HSE06 predicts that Al6Sn5 (space group R-3c) has a formation energy of 0.1 eV/atom.
PET-MAD-S 1.6 (machine-learned potential) predicts that Cd2SrBr6 (space group P-62m) (remark: doubtful: the cell is unstable against strain in DFT) has a second-order elastic constant C11 of -59.45 GPa, a second-order elastic constant C12 of 147.2 GPa, a second-order elastic constant C13 of 18.39 GPa, a second-order elastic constant C33 of 32.52 GPa and a second-order elastic constant C44 of 9.86 GPa.
LDA gives beta′-ZnCu an average volume per atom of 12 Å³ per atom. Experimentally, it has a volume of 12.77 Å³/atom (diffraction).
PBEsol predicts that MgTi2Rh3 (space group P4/mmm) has a ρλ perpendicular to the c-axis of 11.17 10⁻¹⁶ Ω m², an out-of-plane (c-axis) ρλ product of 48.65 10⁻¹⁶ Ω m², a polycrystalline Poisson's ratio ν (Hill average) of 0.318, a polycrystalline longitudinal sound velocity of 5.593 km s⁻¹, an aggregate shear-wave velocity VS of 2.891 km s⁻¹ and a Debye temperature (elastic) of 394.6 K.
GW (G0W0 from HSE06) gives BaPtSeO6 (space group #149) (on the lattice of BaPtTeO6) a calculated Eg of 4.2 eV.
MS2 predicts that AlTaPt2 (space group Pmm2) (remark: doubtful: it includes the strain energy of another functional's geometry) has a formation energy of -0.7 eV/atom.
SevenNet-0 (machine-learned potential) predicts that La2RuLi3 (space group #166) has an average volume per atom of 21 Å³ per atom.
PET-OMat-S (machine-learned potential) gives AuInGa2 (space group P4/mmm) a K0 of 44 GPa.
PBEsol gives Nb3Al5As (space group #5) a Debye temperature (elastic) of 471.4 K.
HSE06 predicts that Sn4Se5 (space group #87) (on the lattice of Sn4S5) has an average DOS within approximately ±0.2 eV of the Fermi level of 0.332 states/eV per atom.
r²SCAN gives CrB-type VB (space group Cmcm) (+2.4% biaxial strain in the (100) plane) a longest B bond length in the first coordination shell of 1.819 Å and a strain along the (100) plane normal of -1.186 %.
GAM gives B7P2As3Sb2 (space group #160) a formation energy of 0.2 eV/atom.
PET-OMat-S (machine-learned potential) gives Ca2Rh3Ni (space group #166) (+1% uniaxial strain along [1-100]) (remark: without LO-TO splitting) a top zone-centre optical mode of 250 1/cm.
r²SCAN gives SrVAsO6 (space group #149) a theoretical density of 4.510 g cm⁻³, a mean nearest-neighbour distance of 1.914 Å, a lattice parameter along the a axis of 4.950 Å, a c lattice constant of 5.370 Å and a mean distance between the strontium site and the 6 closest atoms of 2.530 Å.
SevenNet-0 (machine-learned potential) gives KHBr2 (space group #166) an average volume per atom of 37 Å³ per atom.
PBEsol predicts that Ag2MnSbS4 (space group #121) has a net spin moment of 0.5 Bohr magnetons per atom.
r²SCAN gives KAsTe2 (space group #160) a formation energy of -0.5 eV/atom.
r²SCAN gives PdGe (space group #198) (remark: without LO-TO splitting) a top zone-centre optical mode of 166 1/cm.
BEEF-vdW gives ScPd2Au (space group #123) a formation energy of -0.8 eV/atom.
HISS gives LaYPd2 (space group #6) an average DOS within approximately ±0.4 eV of the Fermi level of 0.521 states/eV per atom.
MACE-MPA-0 (machine-learned potential) gives LuZrTi2P2 (space group #107) (-0.75% biaxial strain in the (001) plane) an E_strain of 1.714 meV per atom and an average in-plane stress (tensile positive) of -2.155 GPa.
PBEsol predicts that HfRuVSi2 (space group I-4m2) (remark: without LO-TO splitting) has a top zone-centre optical mode of 520 1/cm.
SevenNet-l3i5 (machine-learned potential) gives CaGaH5 (space group #4) (+2% biaxial strain in the (001) plane) an average in-plane stress (tensile positive) of 1.034 GPa.
optB88-vdW predicts that Hf4Te3Se (space group #5) (remark: doubtful: it includes the strain energy of another functional's geometry) has a formation energy of -0.7 eV/atom.